DFT-r2SCAN predicts that tetragonal sodium tetrahydroaluminate has a heat of formation of -0.2 eV atom⁻¹. Measurements on NaAlH4 (I41/a) find a formation enthalpy of -114 kJ/mol (298.15 K). DFT-r2SCAN gives FeMn₅Ti₄Si₂ (space group P2/m) a volume of 14 Å3/atom. r2SCAN+rVV10 gives Be₂BO₄H (space group C2) a volume of 9 Å3/atom. Experiment gives Be2BO4H (Pbca) a volume of 8.25 Å³/atom (diffraction). the learned potential PET-MAD, at its own relaxed structure and not DFT's gives NbAlPtO₆ (space group C2/m) a volume after relaxation with a machine learning potential of 12.31 Å3/atom, a formation energy from a machine learning potential at its own optimized geometries of -2.086 eV atom⁻¹ and a ΔE_MLIP vs. competing phases (all phases MLIP-relaxed) of 169 meV/atom. r2SCAN+rVV10 gives Sn₂In₃As₃ (space group R3m) a net magnetization of 0.0 μB per atom. DFT-r2SCAN gives a (102)-oriented Sn₄Ni₄Ta₃ surface (space group I4̄2m) (no spin) a surface energy σ of 1.8 J/m2. DFT-r2SCAN predicts that Cr₈Cd₃GeS₁₆ (space group P4̄m2) has a net magnetization of 0.9 μB per atom. DFT-r2SCAN predicts that Zr3C (space group R3m) has a net magnetization of 0.0 μB per atom. r2SCAN with spin-orbit coupling, self-consistent gives VCr₂MnTe₆ (space group I4₁/amd) a self-consistent r2SCAN magnetocrystalline anisotropy constant K of 0.10 MJ/m³ and an E_MCA per magnetic atom (self-consistent r2SCAN+SOC) of 0.045 meV. DFT-r2SCAN predicts that VGd (space group P1̄) has a heat of formation of 0.1 eV atom⁻¹. DFT-r2SCAN gives Hf₃CrN₅ (space group C2/m) a site magnetic moment (max.) of 2.36 μ_B and a magnetic energy difference ΔE = E_other − EFM (lowest-energy other order) of -75 meV per magnetic atom. DFT-r2SCAN predicts that Co₈Mn₄Ge₃P (space group Pm3̄m) has a net magnetization of 1.3 μB per atom. r2SCAN+rVV10 gives NbP₂Se₇ (space group Pmc2₁) a net magnetization of 0.0 μB per atom. DFT-r2SCAN predicts that Cu2CdSiS4 (space group Pmn21) has a volume of 19 Å3/atom. Measurements on it find a volume of 19.24 Å³/atom (diffraction). DFT-r2SCAN predicts that Mn₆WNb (space group P4/mmm) has a volume of 15 Å3/atom. r2SCAN+rVV10 gives Ge₂SiS₆ (space group R3̄m) a net magnetization of 0.0 μB per atom. r2SCAN+rVV10 predicts that FeSi2P4 (space group Cm) has a heat of formation of -0.3 eV atom⁻¹. DFT-r2SCAN predicts that a (211)-oriented NbO-type molybdenum mononitride surface has a surface energy σ of 1.9 J/m2. DFT-r2SCAN predicts that AuGaSiO5 (space group Pnnm) has a heat of formation of -1.7 eV atom⁻¹. HSE06+D3 predicts that Bi4Te5 (space group C2/m) has a net magnetization of 0.0 μB per atom. r2SCAN+rVV10 gives CuAgBaGeSe₄ (space group I4̄) a mass density of 5.75 g/cm^3 and a cohesive energy Ec of 3.87 eV atom⁻¹. r2SCAN+U predicts that V₂AlFeNi₂O₈ (space group C2/m) has a volume of 10 Å3/atom. DFT-HSE06 predicts that VTiK₅OF₁₂ (space group Cm) has a computed band-gap energy of 3.4 eV. a photovoltaic cell's simulation (drift-diffusion, with HSE06's gap and AMSET on r2SCAN's bands) predicts that ordered In₀.₅Al₀.₅As (space group Pna2₁) (light: sun, lifetime: 1, gap: HSE06, bands: semilocal) has a PCE under solar illumination of 19.0 %, a PV cell open circuit voltage under solar irradiation of 0.88 V, an Isc per watt of incident sunlight of 269 mA/W and a fill factor (FF) under sunlight of 80 %. r2SCAN+DMFT at 600 K with a fixed double counting predicts that ZrFe3Co8Al4 (space group I4/mmm) (double counting: fixed, kelvin: 600) has a magnetic-ion contribution to the states at the poorer edge of the DMFT gap (0 if there is no gap or a wide band sets it) of 0.00 %. DFT-r2SCAN predicts that Hf2VMoSb2 (space group P-4m2) has a net magnetization of 0.0 μB per atom. DFT-r2SCAN gives TiPd₆BaS₈ (space group Pm3̄) (remark: the magnetic order is undecided) a site magnetic moment (max.) of 0.76 μ_B, a spontaneous magnetization of 0.00 T, an absolute value of the spin polarization at EF of 0.00 % and a magnetic energy difference ΔE = E_other − EFM (lowest-energy other order) of -2.5 meV per magnetic atom. DFT-r2SCAN predicts that a (111)-oriented Pd₆MnZr surface (space group P4/mmm) has a surface energy σ of 1.8 J/m2. DFT-HSE06 predicts that SnPO₃Cl₃ (space group P1̄) has a computed lowest direct bandgap of 4.96 eV. DFT-r2SCAN predicts that TiW2Fe (space group Fm-3m) has a heat of formation of 0.3 eV atom⁻¹. r2SCAN+rVV10 gives GeTeS (space group P1̄) a mass density of 4.39 g/cm^3, a decomposition energy (negative if stable) of 0 meV/atom and a cohesive energy Ec of 3.44 eV atom⁻¹. Measurements on GeTeS (β) find a density of 4.7 g/cm³ (phase obtained by shock compression). r2SCAN+rVV10 gives GeBPO₅ (space group P2₁2₁2₁) a computed lowest direct bandgap of 4.59 eV.